compound  space group  case  functional  remark  result  observed
Zn7MgS2O6  P3m1  -  PBEsol  -  mean electron mass 0.18 electron masses  -
ZnCd2BeSe4  R3m  -  PBEsol  -  mean electron mass 0.10 electron masses  -
Al3Mn5  Im-3m  -  MACE-MPA-0 (machine-learned potential)  without LO-TO splitting  top optical phonon 326 cm⁻¹  -
CuRhIrTi  F-43m  -  HSE12s  -  density of states within about 0.2 eV of the Fermi level 0.435 states/eV per atom; mean Fermi velocity 6.424 10⁵ m/s  -
defect chalcopyrite manganese selenogallate  -  -3.6% biaxial strain in the (001) plane  HSE06  without LO-TO splitting  top optical phonon 261 cm⁻¹  unstrained MnGa2Se4 (I-4): highest zone-centre phonon 255.3 cm⁻¹ (single crystal, 295 K, polarised Raman)
MoC  Cmcm  at 4 GPa  PET-OMAD-S (machine-learned potential)  without LO-TO splitting  top optical phonon 571 cm⁻¹  -
MgTe  F-43m  -3.6% uniaxial strain along [001]  LDA  -  volume 32.0 Å³ per atom  unstrained MgTe (P63mc): volume 33.00 Å³/atom (diffraction)
InSnI2Br  Cm  -  r2SCAN  without LO-TO splitting  top optical phonon 162 cm⁻¹  -